{"formula": "C13H16Ru", "sg": "P-1", "case": "at 2 GPa", "xc": "DD-RSH-CAM", "calculated bandgap energy [eV]": 5.4}
{"formula": "scheelite-type SrMoO4", "case": "at 4 GPa", "xc": "HSE06 hybrid DFT", "calculated bandgap energy [eV]": 5.4}
{"formula": "LaNiPtSn2", "sg": "P4/nmm", "xc": "PBEsol+DMFT", "calculated bandgap energy [eV]": 0.0}
{"formula": "MgCd3Zn2O6", "sg": "Cm", "xc": "DFT (PBEsol)", "calculated bandgap energy [eV]": 0.3}
{"formula": "Ga3B4N4P3", "sg": "R3m", "case": "on the lattice of Al3B4N4P3", "xc": "MS-B86bl", "calculated bandgap energy [eV]": 0.0}
{"formula": "C3H3ClN2O3", "sg": "P2_1/m", "xc": "RS-DDH", "calculated bandgap energy [eV]": 6.2}
{"formula": "CS2", "sg": "P42/mnm", "case": "at 0.5 GPa", "xc": "HSE06 hybrid DFT", "calculated bandgap energy [eV]": 3.5}
{"formula": "Ba2BiSbO6", "sg": "R-3", "case": "+0.5% biaxial strain in the (0001) plane", "xc": "HSE06 hybrid DFT", "calculated bandgap energy [eV]": 2.9}
{"formula": "ZrGeO4", "sg": "Cm", "xc": "GW (G0W0 from PBEsol)", "calculated bandgap energy [eV]": 4.9}
{"formula": "ZrNb2Si2C5", "sg": "P3m1", "xc": "DFT-LDA", "calculated bandgap energy [eV]": 0.0}
{"formula": "Si2H2Cl4", "sg": "P2_1/c", "xc": "GW (G0W0 from r²SCAN)", "calculated bandgap energy [eV]": 7.4}
{"formula": "sulvanite NbCu3Te4", "xc": "HSE06 hybrid DFT", "calculated bandgap energy [eV]": 1.5}
{"formula": "Sr2CuGaO3S", "sg": "P4/nmm", "measured": "band gap = 2.43 eV (powder, diffuse reflectance)", "xc": "r²SCANh", "calculated bandgap energy [eV]": 1.9}
{"formula": "HgTe", "sg": "P4_2/mnm", "measured": "HgTe (zincblende, F-43m): band gap = 0.0 eV (298 K, zero-gap, direct)", "xc": "TASK", "calculated bandgap energy [eV]": 0.0}
{"formula": "Nb6MoPd", "sg": "Cmmm", "xc": "vdW-DF-cx", "calculated bandgap energy [eV]": 0.0}
{"formula": "Sn2VMo2Se10", "sg": "P-3m1", "xc": "HSE06 hybrid DFT", "calculated bandgap energy [eV]": 0.0}
{"formula": "CsLi3Ta4O12", "sg": "Im-3", "xc": "DFT-LDA", "calculated bandgap energy [eV]": 2.3}
{"formula": "CrPt3", "sg": "P6_3/mmc", "case": "spins up-down-up-down", "xc": "OFR2", "calculated bandgap energy [eV]": 0.0}
{"formula": "ScGa2AlN4", "sg": "Pm", "case": "+4.5% shear strain between [100] and [010]", "xc": "r2SCAN meta-GGA", "calculated bandgap energy [eV]": 3.1}
{"formula": "CdGa4As4Se", "sg": "R3m", "xc": "AK13", "calculated bandgap energy [eV]": 1.2}
{"formula": "Ca2ScNbO6", "sg": "Fm-3m", "xc": "LAK", "calculated bandgap energy [eV]": 3.5}
{"formula": "NaLaCo4O8", "sg": "F-43m", "xc": "r2SCAN meta-GGA", "calculated bandgap energy [eV]": 1.7}
{"formula": "CsTlIn2Cl4", "sg": "P2/m", "case": "on the lattice of RbTlIn2Cl4", "xc": "r2SCAN meta-GGA", "calculated bandgap energy [eV]": 2.4}
{"formula": "tetragonal perovskite KMnF3", "sg": "I4/mcm", "case": "+3% uniaxial strain along [001], other dimensions held", "xc": "HSE06 hybrid DFT", "remark": "not the ground state", "calculated bandgap energy [eV]": 3.8}
{"formula": "C3H6Te", "sg": "P21/c", "xc": "r²SCAN+D4", "calculated bandgap energy [eV]": 1.0}
{"formula": "Ca2TeSeS2", "sg": "Pmm2", "xc": "HSE06+D3(BJ)", "calculated bandgap energy [eV]": 0.0}
{"formula": "TaNi2Al5", "sg": "I4/mmm", "xc": "HISS", "calculated bandgap energy [eV]": 0.0}
{"formula": "Si", "sg": "C2/m", "case": "+1.2% biaxial strain in the (010) plane", "measured": "unstrained Si (diamond cubic, Fd-3m): band gap = 1.12 eV (300 K, absorptance spectroscopy with Tauc analysis)", "xc": "evGW@r²SCAN", "calculated bandgap energy [eV]": 1.1}
{"formula": "C2H14F4O5SeZr", "sg": "P-1", "xc": "SCAN+rVV10", "calculated bandgap energy [eV]": 5.0}
{"formula": "NpNi2Si2", "sg": "I4/mmm", "case": "+2.25% biaxial strain in the (110) plane, other dimensions held", "xc": "mBEEF", "calculated bandgap energy [eV]": 0.0}
{"formula": "C8H5IN4", "sg": "P-1", "case": "at 3 GPa", "xc": "HSE06+D3(BJ)", "calculated bandgap energy [eV]": 3.3}
{"formula": "La4SeS3O4", "sg": "Cm", "case": "at 2 GPa", "xc": "HSE06@PBE", "calculated bandgap energy [eV]": 2.1}